DFT results

Mg3MoO6 (R3) by the RPA on formation and cohesion (on r2SCAN's orbitals) → cohesive energy in the random-phase approximation 5.12 eV atom⁻¹, formation energy from exact exchange plus RPA correlation (EXX+RPA) -2.61 eV atom⁻¹
V5Ga2P (I4/mcm) by DFT-r2SCAN (remark: the magnetic order is undecided) → total magnetic moment per atom 0.0 μB per atom
Sn2BiF (P3m1) by r2SCAN+rVV10 → formation enthalpy -0.7 eV atom⁻¹
CaSi2Sb (P2_1) by DFT-r2SCAN → volume per atom 26 A^3/atom
LaF3 (Pnma) by DFT-r2SCAN → volume per atom 14 A^3/atom; vs experiment: LaF3 (P-3c1): volume 13.74 Å³/atom (diffraction)
AlCrO2 (R-3m) by DFT-r2SCAN → formation enthalpy -2.4 eV atom⁻¹
Al3NbO6 (P2_1/c) by DFT-r2SCAN → volume per atom 10 A^3/atom
Mo3S7 (Cmcm) by r2SCAN+rVV10 → formation enthalpy -0.7 eV atom⁻¹
Cu2Ni2O5 (Pna2_1) by r2SCAN+U → ρ 6.04 g/cc, energy relative to the most stable decomposition products -3 meV atom⁻¹
Sc2NbO5 (C2/m) by DFT-r2SCAN → calculated E_g 0.6 eV
(010) Ba2NiAs2 surface (Cmcm), nonmagnetic calculation by DFT-r2SCAN → work function φ 1.4 eV
Bi2CuAlS5 (Cmc2_1) by PET-MAD, harmonic, on a structure that the potential relaxed and DFT didn't → MLIP-predicted lowest ω_opt(Γ) (< 0 if imaginary) 8 1/cm, highest Γ-point phonon frequency without LO-TO splitting (machine-learning potential) 479 1/cm, lowest cell-doubling zone-boundary phonon frequency (MLIP, imaginary modes shown as negative) 4 1/cm, largest imaginary phonon frequency from a machine-learning potential (given as negative, 0 if none) 0 1/cm, maximum phonon frequency (machine-learning potential) 479 1/cm, average vibrational frequency calculated with a machine-learned force field 190 1/cm
(100) ZrMn4Si2 surface (P4_2/mnm) by DFT-r2SCAN → surface energy 2.1 J m⁻²
BaCr2RuO6 (P312) by r2SCAN+U → formation enthalpy -1.9 eV atom⁻¹
La2Zn3P4 (Pmc2_1) by r2SCAN+rVV10 → ρ 5.40 g/cc, energy relative to the most stable decomposition products 15 meV atom⁻¹, cohesive energy 4.05 eV atom⁻¹, DOS(E_F) 0.03 per eV per atom
MgZrN2 (I4_1/amd) by DFT-r2SCAN → volume per atom 11 A^3/atom
MnAl2Sn (P-1) by DFT-r2SCAN → maximum magnetic moment on an individual atom 3.36 μ_B, magnetisation μ_0M 0.00 T, unsigned degree of spin polarisation at E_F 0.00 %, energy gain of the FM state over the most stable alternative spin configuration -70 meV per magnetic atom
CsGa3Te8Cl12 (P1), nonmagnetic calculation by r2SCAN+rVV10 → volume per atom 32 A^3/atom
AuHfTiO5 (P2_1/c) by r2SCAN+U → formation enthalpy -2.7 eV atom⁻¹
CaFeZnAs2 (P4/nmm) by DFT-r2SCAN → ρ 5.29 g/cc, energy relative to the most stable decomposition products 81 meV atom⁻¹, cohesive energy 3.41 eV atom⁻¹, DOS(E_F) 0.04 per eV per atom
NaThFe4Si4 (P4/mmm) by DFT-r2SCAN → total magnetic moment per atom 0.9 μB per atom
SrTe (Cmcm) by r2SCAN+rVV10 → volume per atom 36 A^3/atom
CaY2CrFe2C6 (Amm2) by DFT-r2SCAN → maximum magnetic moment on an individual atom 1.97 μ_B, magnetisation μ_0M 0.41 T, unsigned degree of spin polarisation at E_F 17 %, energy gain of the FM state over the most stable alternative spin configuration 28 meV per magnetic atom
Fe3Co5NiGe3 (P3m1) by DFT-r2SCAN → ρ 8.74 g/cc, energy relative to the most stable decomposition products 43 meV atom⁻¹, cohesive energy 4.67 eV atom⁻¹, DOS(E_F) 0.50 per eV per atom